DFT results

CsHf11Bi3 (P-3m1, trigonal); r2SCAN+rVV10; formation energy -0.17 eV/atom
ZrAl2 (Cmmm, orthorhombic); r2SCAN meta-GGA; formation energy -0.56 eV/atom; vs expt.: ZrAl2 (P63/mmc): formation enthalpy = -169 kJ/mol, or -0.584 eV per atom (give or take 0.023, at 298 K, by solution calorimetry)
La2Ga3 (Cmcm, orthorhombic); r2SCAN meta-GGA; formation energy -0.77 eV/atom
Th3ScAl8 (P6/mmm, hexagonal); r2SCAN meta-GGA; formation energy -0.43 eV/atom
Au2Ti4N3 (P-3m1, trigonal); r2SCAN meta-GGA; formation energy -1.43 eV/atom
K6Sn2SiS9 (Pnma, orthorhombic); r2SCAN meta-GGA; formation energy -1.12 eV/atom
Ca2NbSbO7 (Ima2, orthorhombic); r2SCAN meta-GGA; formation energy -2.75 eV/atom
LiTi4S8 (F-43m, cubic); r2SCAN meta-GGA; formation energy -1.54 eV/atom
Rb3NbTeS3 (Pmc21, orthorhombic); r2SCAN+rVV10; formation energy -1.34 eV/atom
KZr2ON2 (P3m1, trigonal); r2SCAN meta-GGA; formation energy -1.98 eV/atom
Ge5Te4S (Imm2, orthorhombic); r2SCAN+rVV10; formation energy -0.04 eV/atom
Ni3P-type Ta3Ge; r2SCAN meta-GGA; formation energy -0.31 eV/atom
LaIr3O6 (C2/m, monoclinic); r2SCAN meta-GGA; formation energy -1.40 eV/atom
ZrNbSi (I4/mmm, tetragonal); r2SCAN meta-GGA; formation energy -0.80 eV/atom
RbCu2Al3O6 (R-3m); r2SCAN meta-GGA; formation energy -2.32 eV/atom
Ba3MoO6 (P1, triclinic); r2SCAN meta-GGA; formation energy -2.82 eV/atom